Crystal  Space group  Case  Method  Calculated minimum direct band gap [eV]  measured
AlB$_{2}$N$_{3}$  Amm2, no. 38  -  DFT-HSE06  3.837  -
GeC5  P3m1  +2.4% biaxial strain in the (0001) plane  DFT (LDA)  2.637  -
LiAsSe2  C2/m  -  DFT-r2SCAN  0.491  LiAsSe2 (Cc): band gap = 1.11 eV (powder)
vacancy-ordered double perovskite Cs$_{2}$SnCl$_{6}$  -  -  WC  2.667  band gap = 3.9 eV (vacancy-ordered double perovskite)